Calculated properties

compound, symmetry, case, experiment, method, cell volume per atom [Å³ per atom]
SrO2, Cmcm, +2% biaxial strain in the (001) plane, unstrained SrO2 (I4/mmm): volume 13.76 Å³/atom (diffraction), DFT (PBEsol), 17.6
Na3P (trisodium phosphide), "P6/mmm, no. 191", -, "Na3P (P63/mmc): volume 23.32 Å³/atom (165 K, diffraction)", DFT (PBEsol), 30.3
Pb5Hg2S6Se, "Imm2, no. 44", -, -, HSE06 hybrid DFT, 33.3
VTa4HfC6, "P-3m1, no. 164", -, -, HISS, 10.7